DFT results

Q: What does r2SCAN give for TaPdAu (space group Pmmm)?
A: The volume is 16.3 Å³/atom.

Q: What does r²SCAN+rVV10 give for PbGe₂Se₂S (space group Cc)?
A: The polarization switching barrier is 37.0 meV per atom.

Task: estimate the PBEsol, from the optical spectrum result for PdTl (space group P6/mmm) (wavelength: 633, thickness: 10).
Answer: intraband plasma frequency 5.27 eV

Task: estimate the r2SCAN result for ThRhH₆ (space group R-3m).
Answer: D_calc 7.87 g/cm³, energy above the convex hull of competing phases 36 meV per atom, atomisation energy per atom 3.56 eV/atom and D(EF) 0.23 per eV per atom

Q: What does HSE06 give for Li₃LuF₆ (space group C2)?
A: The theoretical energy band gap is 9.39 eV.

Q: What does G0W0@r²SCAN give for LiCl₃ (space group C2/m) (start: r²SCAN)?
A: The lowest direct r2SCAN+G0W0 bandgap is 4.66 eV and the difference between the direct and fundamental band gaps (G0W0 from r2SCAN) is 0.11 eV.

Q: What does r2SCAN give for NaTa(BO₃)₂ (space group R-3c)?
A: The D_calc is 4.79 g/cm³, the energy above the convex hull of competing phases is 27 meV per atom and the atomisation energy per atom is 6.57 eV/atom.

Q: What does PBEsol give for NaPdH2 (space group P4/mmm)?
A: The magnetization M is 0.00 μB per atom.

Q: What does r2SCAN give for Ca2Pd3Ge (space group R-3m)?
A: The minimum eigenvalue of the electron-phonon resistivity tensor ρe-ph at 300 K is 8.99 micro-ohm cm, the ratio of the largest to the smallest principal resistivity is 1.97, the phonon-limited resistivity at 77 K from the Ziman formula (r2SCAN) is 2.40 micro-ohm cm, the temperature coefficient of resistivity (TCR) due to electron-phonon scattering at 300 K, calculated with r2SCAN is 0.353 % per K, the Drude momentum relaxation time at T = 300 K calculated with r²SCAN is 20.6 fs and the intraband plasma energy at the r2SCAN level is 4.21 eV.

Q: What does r2SCAN give for SrIn₂Se₂ (space group R-3m)?
A: The optical dielectric constant calculated with r2SCAN is 10.80.

Task: estimate the r²SCAN+rVV10 result for PbAu₂(CN)₄ (space group I4/mmm).
Answer: theoretical energy band gap 0.20 eV

Q: What does r²SCAN+rVV10 give for Sb₂SiS₃F₄ (space group P31m)?
A: The D_calc is 3.82 g/cm³ and the atomisation energy per atom is 4.13 eV/atom.

Task: estimate the r2SCAN result for AcNbO₄ (space group I4₁/a).
Answer: ω_max(Γ) without LO-TO splitting 814 1/cm, position of the strongest Raman peak between 120 and 400 cm⁻¹ 309 1/cm, Raman scattering efficiency of the strongest peak in the 120–400 cm⁻¹ range 187.7 10⁻⁹ per cm and steradian, total Raman scattering efficiency in the 120–400 cm⁻¹ range (excluding LO modes) 481.5 10⁻⁹ per cm and steradian and area of the most intense Raman band in the 120–400 cm⁻¹ range as a percentage of the full-spectrum area 21 %

Task: estimate the HSE06 result for Cs₂TiW₃O₁₂ (space group R-3m).
Answer: theoretical lowest direct bandgap 4.02 eV, theoretical SOC-corrected band gap 3.75 eV and D_calc 6.52 g/cm³
Measurements on CsTi0.5W1.5O6 (alloy, Fd-3m) find a band gap of 3.5 eV (diffuse reflectance).

Q: What does optB86b-vdW give for GeBrCl (space group Pmn2₁)?
A: The D_calc is 3.67 g/cm³.

Task: estimate the r²SCAN+rVV10 result for SnNBr (space group Pmmn).
Answer: magnetization M 0.00 μB per atom

Q: What does DD-RSH-CAM with spin-orbit coupling give for SbOCl (space group C2/m)?
A: The theoretical energy band gap is 4.36 eV.

Q: What does Boltzmann equation in r²SCAN give for Li₂SmCuAs₂ (space group P6₃mc) (temperature: 300)?
A: The average lattice thermal conductivity at 300 K from the Boltzmann transport equation with r2SCAN is 4.34 W/(m K), the lattice thermal conductivity along the least conductive direction at 300 K (r2SCAN) is 2.41 W/(m K), the ratio of the largest to the smallest principal lattice thermal conductivity at 300 K calculated with r2SCAN is 2.2, the mean relative phonon linewidth at 300 K (r2SCAN) is 2.1 % and the wave-like tunneling fraction of the lattice thermal conductivity at 300 K from the Boltzmann transport equation with r2SCAN is 2 %.

Q: What does r2SCAN give for Rb₂PbSnH₂ (space group R3m)?
A: The theoretical energy band gap is 0.39 eV.

Q: What does r²SCAN+rVV10 give for CsIF6 (space group R-3)?
A: The magnetization M is 0.00 μB per atom.

Q: What does time-dependent r²SCAN give for cubic RbMgCl₃?
A: The energy loss at the strongest EEL peak by time-dependent density functional theory is 22.8 eV.

Q: What does r2SCAN give for R-Nb₂O₅?
A: The high-frequency dielectric constant is 4.71, the wavenumber of the softest optical phonon is 125 1/cm, the maximum zone-center phonon frequency with LO-TO splitting is 988 1/cm and the Pekar factor 1/ε∞ − 1/ε_0 is 0.166.

Task: estimate the r²SCAN+rVV10 result for kesterite Ag₂ZnSnS₄.
Answer: magnetization M 0.00 μB per atom

Q: What does r2SCAN give for Th₃CdN (space group Pm-3m)?
A: The magnetization M is 0.00 μB per atom.